DFT results

Within PBE+D3(BJ), NbSeTe (space group P63mc) is found to have a mean atomic volume of 23.3 Å^3/atom.

Within PET-MAD-S 1.6 (machine-learned potential), hexagonal InTaS2 (space group P-6m2) is found to have a ΔE_f of -1.03 eV per atom.

orthorhombic Ge2N2O (110) (space group Cmc21) (9.8 Å film) was studied in r2SCAN, where its ionization potential equals 6.79 eV.

Within PET-OMat-S (machine-learned potential), orthorhombic NiCoFeMn (space group Pmm2) (remark: without LO-TO splitting) is found to have an ω_max(Γ) of 280 cm^-1.

Within r2SCAN, the neutral Sn(Ge) defect (site 1 of 7) in trigonal Sn4Ge7Si (space group P3m1) (36-atom cell, from the pure elements) (remark: doubtful: it includes the strain energy of another functional's geometry) is found to have a ΔE_f of 0.51 eV.

cubic AgTi3 (111) (space group Pm-3m) (11.7 Å film) was studied in LDA, where its DOS(E_F) equals 1.970 states/eV per atom.

Within PBE+D3(BJ), monoclinic ReMoS4 (space group C2/m) is found to have a mean atomic volume of 17.0 Å^3/atom.

Within rVV10, VMoO5 (space group P4/n) is found to have a net magnetic moment μ of 0.14 μ_B/atom.

Within SevenNet-0 (machine-learned potential), cubic Zn4Te3Se (space group P-43m) is found to have a polycrystalline shear modulus in the Voigt-Reuss-Hill approximation of 15.04 GPa, a Young's modulus (Voigt–Reuss–Hill average) of 40.50 GPa, a largest normal-mode wavenumber at the simulation cell's Brillouin-zone center of 162.8 cm^-1 and an alloy formation enthalpy from the F-43m parent compounds ZnTe and ZnSe of 15.20 meV per atom.

Within LDA, rhombohedral SnGe (space group R-3m) (remark: doubtful) is found to have an electronic density of states near the Fermi level (within about 0.2 eV) of 0.063 states/eV per atom.

tetragonal ThHfSi2O8 (100) (space group I-4m2) (10.3 Å film) was studied in r2SCAN, where its E_vac − E_CBM equals 2.55 eV.

Within PBEsol, the (010) surface of SrSnS3 (space group Pnma) (7.7 Å film) is found to have a mean distance to the closest neighbouring atom of 2.515 Å, a distance between the top and bottom atomic planes of the slab of 6.988 Å and a minimum nearest-neighbour distance of 2.329 Å.

Within PBEsol, rhombohedral TaZrC2 (space group R-3m) is found to have a ΔE_f of -0.86 eV per atom.

Experimentally, Bi2Te3 (R-3m) has a hole mass of 0.2 m_e (300 K). Within r2SCAN+D3(BJ), rhombohedral Bi2Te3 (space group R-3m) is found to have a m_h* (harmonic average over directions) of 0.070 m_e.

The S(P) defect (site 2 of 3) in monoclinic Nb4AsP3 (space group Cc) (1 in 12) was studied in PBEsol (remark: doubtful: it includes the strain energy of another functional's geometry), where its substitutional energy equals -0.27 eV.

In2Te5 (space group I4/m) was studied in PBE, where its m_h* (harmonic average over directions) equals 0.456 m_e.

monoclinic SbPO4 (010) (space group P21/m) (18.2 Å film) was studied in MACE-MPA-0 (machine-learned potential) (remark: doubtful), where its E_surf equals 0.13 J/m2.

Measurements on Ca3GeO (Imma) find a = 6.69, b = 9.45, c = 6.69 Å (powder X-ray diffraction, on the paper's own axes). Within PBEsol, Ca3GeO (space group Imma) is found to have a lattice constant a of 6.608 Å, a cell parameter along the b axis of 9.348 Å and a unit cell dimension c of 6.635 Å.

The neutral V(O) defect (site 1 of 3) in orthorhombic Ti3WO8 (space group Cmmm) (24-atom cell) was studied in PBE, where its total spin magnetic moment of the cell equals 0.236 μB and its maximum local spin moment equals 0.057 μB.

Within PBE, orthorhombic Ga2InAs3 (010) (space group Imm2) (12.2 Å film) is found to have an E_vac − E_CBM of 4.27 eV.

Within WC, rock-salt GeC (001) (space group Fm-3m) (6.5 Å film) (remark: doubtful: it includes the strain energy of another functional's geometry) is found to have an E_surf of 0.95 J/m2.

Within PET-OMat-S+D3(BJ) (machine-learned potential), the neutral V(S) defect in rhombohedral CaS (space group R-3m) (under +1.2% of biaxial strain in the (111) plane, 32-atom cell, Ca-rich) is found to have a ΔE_f of 0.58 eV.

As measured, ZnS (phase not stated) has an ionisation energy of 7.5 eV (photothreshold). rhombohedral ZnS (11-20) (space group R3m) (9.6 Å film) was studied in PBEsol+D3(BJ), where its ionization potential equals 6.03 eV.

Within r2SCAN, cubic Si4GeC3 (space group P-43m) (remark: doubtful) is found to have an electronic density of states near the Fermi level (within about 0.4 eV) of 0.089 states/eV per atom.

Within MS2, monoclinic Pt3TiSSe7 (space group Pm) is found to have an electronic density of states near the Fermi level (within about 0.4 eV) of 0.206 states/eV per atom.

B1 ZrN (110) (8.1 Å film) was studied in rev-vdW-DF2, where its electronic density of states near the Fermi level (within about 0.2 eV) equals 0.550 states/eV per atom.

A neutral S vacancy in demicheleite-(Cl) (BiSCl) (space group Pnma) (24-atom cell) was studied in PBE+D3(BJ), where its mean outward relaxation of the nearest neighbours around the defect equals -0.211 Å and its maximum host-atom displacement equals 0.492 Å.

Within WC, cubic Mo2TaNb (110) (space group Fm-3m) (4.5 Å film) is found to have an electronic density of states near the Fermi level (within about 0.2 eV) of 1.403 states/eV per atom.

Measurements on bulk Ga0.5In0.5Sb (alloy, F-43m) find a band gap of 0.43 eV. Within PBE+D3(BJ), the (11-20) surface of InGaSb2 (space group P3m1) (6.7 Å film) is found to have a computed band gap of 0.61 eV.

hexagonal LuYO3 (11-20) (space group P63/mmc) (5.5 Å film) was studied in AM05 (remark: doubtful: it includes the strain energy of another functional's geometry), where its E_surf equals 1.37 J/m2.

Within PBE0@PBE, monoclinic LiH2N (space group C2) is found to have a computed largest gap near E_F of 5.640 eV and a computed electronic gap between occupied and empty levels of 5.640 eV.

Within PBE0@PBE, LiNbO3-type TaLiO3 (11-20) (10.3 Å film) is found to have an ionization potential of 8.34 eV.